Computed values

When SrRhFeB2 (I-4m2) is calculated with r2SCAN meta-GGA (remark: doubtful: a missing or small moment may come from starting with too little spin, or none; without LO-TO splitting), the highest zone-center phonon frequency is 661 cm⁻¹. When SrAlSi (P4/nmm) (on the lattice of CaAlSi) is calculated with r2SCAN meta-GGA, the resistivity times mean free path, ρλ (along c) is 22.09 10⁻¹⁶ Ω m². We ran MACE-MPA-0 (machine-learned potential) on Cd3 Mg1 O4 (I4/mmm, No. 139) and found that its formation energy is -1.52 eV per atom. When As2 Ca2 Cd1 (Cmc2₁, No. 36) is calculated with DFT-LDA, the volume is 23.7 Å³ per atom. As measured, it has a volume of 25.44 Å³/atom (296 K, diffraction). When Al2AsSb (R3m) is calculated with HSE06 hybrid DFT, the theoretical band gap is 1.13 eV. When Hf2 N2 Ti1 V1 (Pm, No. 6) is calculated with rMS-RPBEl (remark: doubtful: it includes the strain energy of another functional's geometry), the formation energy is -1.05 eV per atom. We ran HSE06 hybrid DFT on Pt3Cd (P4/mmm) (on the lattice of Pt3Au) and found that its density of states within about 0.2 eV of the Fermi level is 0.635 states/eV per atom and its mean Fermi velocity is 5.948 10⁵ m/s. We ran HSE06 hybrid DFT on Ag5 Pd1 (Cmmm, No. 65) (ε_biax = +1.6% in the (100) plane) and found that its lowest optical phonon at the zone centre (negative if imaginary) is 84.06 cm⁻¹. We ran HSE06 hybrid DFT on L21 ScCo₂Sn (remark: doubtful) and found that its formation energy is -0.52 eV per atom. When C₆H₄ClNO₂ (P1, No. 1) (at 3 GPa) is calculated with HSE06+D3(BJ), the lowest optical phonon at the zone centre (negative if imaginary) is 79.57 cm⁻¹. When Hg5 S4 Se1 (I4/mmm, No. 139) (in the Pb₅S₄Se lattice) is calculated with BEEF-vdW, the density of states within about 0.2 eV of the Fermi level is 0.791 states/eV per atom. We ran DFT (PBEsol) on B1 cadmium sulfide (ε_biax = +1% in the (110) plane) and found that its lowest optical phonon at the zone centre (negative if imaginary) is 121.4 cm⁻¹.